In the lab, As (R-3m) shows a volume of 21.53 Å³/atom (diffraction). When trigonal arsenic (As) in P-3m1, trigonal is calculated with r2SCAN+rVV10, the volume is 25.2 Å³/atom.
When monoclinic TiLiSiN3 in Cc, monoclinic is calculated with r2SCAN, the volume is 10.9 Å³/atom.
We ran HSE06 on rhombohedral lithium magnesium antimonide (Li4MgSb2) in R-3m, rhombohedral and found that its volume is 19.9 Å³/atom.
We ran r2SCAN+D4 on monoclinic ZnSiO4H2 in P2/c, monoclinic and found that its volume is 9.9 Å³/atom.
We ran r2SCAN on CoTiN2 in I-42d and found that its volume is 11.4 Å³/atom.
In experiments on KNb5O13 (Pbcm), the volume is 13.42 Å³/atom (150 K, diffraction). We ran r2SCAN on orthorhombic potassium niobium oxide (KNb5O13) in Fmmm, orthorhombic (non-spin-polarized) and found that its volume is 15.4 Å³/atom.
When rhombohedral Th3Y4NaAs6Te2 in R-3m, rhombohedral is calculated with r2SCAN, the volume is 27.1 Å³/atom.
We ran r2SCAN+U on rhombohedral MnFeMoSb2P6O24 in R3, rhombohedral and found that its volume is 12.8 Å³/atom.